{"compound": "tetragonal Ni-Cu compound Ni3Cu4", "space_group": "I4/mmm, #139", "method": "DFT (PBEsol)", "cell parameter a [Å]": 2.487, "length of lattice vector c [Å]": 24.64, "density [g/cm³]": 9.380, "avg. NN distance rNN [Å]": 2.464, "shortest Cu–neighbor distance in the first coordination shell [Å]": 2.477, "longest Cu–X distance (X = first-shell neighbor) [Å]": 2.527}
{"compound": "cubic K3InCl6 (potassium indium chloride)", "space_group": "Fm-3m, #225", "system": "at a pressure of 4.5 GPa", "method": "PET-MAD-S 1.6 (machine-learned potential)", "cell volume per atom [Å^3/atom]": 27, "expt.": "K3InCl6 (P21/c) at ambient pressure: volume 27.65 Å³/atom (295 K, diffraction)"}
{"compound": "rhombohedral Zn-Sn-Bi compound ZnSnBi2", "space_group": "R3m, #160", "method": "DFT (PBE)", "DOS within ~0.2 eV of EF [states/eV per atom]": 0.178, "mean Fermi velocity ⟨vF⟩ [10⁵ m/s]": 5.658}
{"compound": "orthorhombic AlNbO4 (aluminum niobium oxide)", "space_group": "Cmmm, #65", "system": "+2.4% (010) biaxial strain", "method": "DFT (PBE)", "calculated Eg (direct) [eV]": 1.449}
{"compound": "hexagonal Hf-Al compound HfAl", "space_group": "P-6m2, #187", "system": "uniaxial strain ∥ [1-100]: -2%", "method": "vdW-DF-cx", "DOS within ~0.2 eV of EF [states/eV per atom]": 1.029, "mean Fermi velocity ⟨vF⟩ [10⁵ m/s]": 3.874, "energy relative to the unstrained structure [meV atom⁻¹]": 0.675, "stress along the uniaxial loading direction (positive for tension) [GPa]": -0.829}
{"compound": "orthorhombic Ni6In2BiSb (nickel indium bismuth antimonide)", "space_group": "Pmm2, #25", "method": "PET-OMat-S (machine-learned potential)", "isotropic shear modulus μ (Hill approximation) [GPa]": 43.39, "E_Hill [GPa]": 115.9, "Poisson's ratio (Hill)": 0.335, "polycrystalline P-wave velocity [km/s]": 4.333, "speed of sound (shear waves, polycrystal) [km/s]": 2.158, "Debye temperature derived from elastic moduli [K]": 284.5}
{"compound": "tetragonal ordered CdS0.5Se0.5", "space_group": "P-4m2, #115", "system": "+3% (001) biaxial strain", "method": "r2SCAN meta-GGA", "energy relative to the unstrained structure [meV atom⁻¹]": 6.107, "average in-plane normal stress (+ tensile, − compressive) [GPa]": 1.202}
{"compound": "tetragonal NbO2 (niobium oxide)", "space_group": "I41/amd, #141", "system": "-1.5% (110) biaxial strain, out-of-plane dimension fixed", "method": "PET-OMAD-S (machine-learned potential)", "energy relative to the unstrained structure [meV atom⁻¹]": 6.716, "average in-plane normal stress (+ tensile, − compressive) [GPa]": -6.231}